DFT results

PBEsol run on CuAl6Ge2 (P-62m) finished: lowest Γ-point phonon frequency excluding acoustic modes (imaginary reported as negative) = 57.35 cm^-1
SevenNet-l3i5 (machine-learned potential) run on TiV4W (F-43m, #216), biaxially strained by +1% in the (001) plane finished: energy difference ΔE with respect to the unstrained lattice = 1.881 meV per atom, mean in-plane stress σ_∥ (positive = tensile) = 2.023 GPa
Stillinger-Weber (force field) run on Zn5STe4 (R3m) (remark: without LO-TO splitting) finished: highest optical phonon frequency at Γ = 399 cm^-1
TASK run on Pb3STe2 (C2/m, #12) finished: calculated energy band gap = 1.6 eV
PBEsol run on B3N2P (I-4m2), -0.75% biaxial strain in the (110) plane finished: lowest Γ-point phonon frequency excluding acoustic modes (imaginary reported as negative) = 349.2 cm^-1
HSE06 run on Sn2PbSi (P-6m2), on the lattice of Sn2GeSi (remark: without LO-TO splitting) finished: highest optical phonon frequency at Γ = 483 cm^-1
HSE06 run on MgGeP2O8 (C2/m), -1% uniaxial strain along [001] finished: calculated energy band gap = 5.5 eV
GW (G0W0@r2SCAN) run on BCu2InTe4 (I-4, #82) finished: calculated energy band gap = 1.4 eV
Stillinger-Weber (force field) run on ordered Cd0.8Hg0.2Se (I-4m2, #119) (remark: without LO-TO splitting) finished: highest optical phonon frequency at Γ = 257 cm^-1
PET-OMAD-S (machine-learned potential) run on As2GaIn5Sb4 (C2, #5) finished: lowest Γ-point phonon frequency excluding acoustic modes (imaginary reported as negative) = 39.42 cm^-1
TM run on Al3Cu2Nb (P4/mmm, #123), fixed NbPd2Al3 cell finished: electronic DOS in a window of about ±0.2 eV centered on the Fermi energy = 0.406 states/eV per atom
LDA+SOC run on dhcp Pd (remark: without LO-TO splitting) finished: highest optical phonon frequency at Γ = 240 cm^-1
LDA run on kappa-AlCCo3 finished: electronic DOS in a window of about ±0.2 eV centered on the Fermi energy = 0.496 states/eV per atom
HSE06 run on Al2Hf6Pt (P-62m, #189), -3% biaxial strain parallel to (11-20), zero out-of-plane strain finished: calculated energy band gap = 0.0 eV
PBEsol run on InNi5 (P-62m, #189) finished: electronic DOS in a window of about ±0.2 eV centered on the Fermi energy = 1.381 states/eV per atom, near-E_F spin polarization = -53.17 %, Voigt–Reuss–Hill shear modulus = 64.24 GPa, Hill Young's modulus E_H = 172.6 GPa, C11 = 257.2 GPa, C12 = 147.5 GPa
PBEsol run on AsGa3PSb (Cm, #8) finished: average volume per atom = 24 Å^3/atom
r2SCAN run on AgAlBaGe2 (I-4m2, #119) finished: average volume per atom = 23 Å^3/atom
r2SCAN+rVV10 run on B2NAs (P-4m2), +0.8% uniaxial strain along [001] finished: average volume per atom = 10 Å^3/atom
PBEsol run on AsLiSr (P6_3/mmc, #194) finished: directionally averaged hole effective mass (harmonic mean) = 0.201 mₑ, Voigt–Reuss–Hill shear modulus = 35.78 GPa, Hill Young's modulus E_H = 83.97 GPa, C11 = 99.81 GPa, C12 = 17.99 GPa
optB88-vdW run on GaNiTa (F-43m, #216), biaxially strained by +1% in the (001) plane (remark: without LO-TO splitting) finished: highest optical phonon frequency at Γ = 259 cm^-1
r2SCAN run on wurtzite AlSb (P6_3mc, #186), biaxially strained by -0.75% in the (0001) plane finished: average volume per atom = 29 Å^3/atom [experiment: unstrained AlSb (F-43m): volume = 28.86 Å³/atom (diffraction)]
PET-OMAD-S (machine-learned potential) run on CGe3Si8 (P3m1) finished: C44 = 44.00 GPa, Poisson's ratio ν_H in the Hill approximation = 0.272, Vickers hardness predicted by an empirical model = 7.286 GPa, polycrystalline P-wave velocity = 6.795 km/s, shear sound speed (polycrystalline) = 3.805 km/s, Θ_D (elastic) = 473.6 K
rMS-RPBEl run on CMoRuV (P-3m1, #164) (remark: doubtful: it includes the strain energy of another functional's geometry) finished: E_f = -0.2 eV/atom
PBEsol run on Cd4SnTe5 (Immm, #71), fixed Pb4SnTe5 cell finished: electronic DOS in a window of about ±0.2 eV centered on the Fermi energy = 0.238 states/eV per atom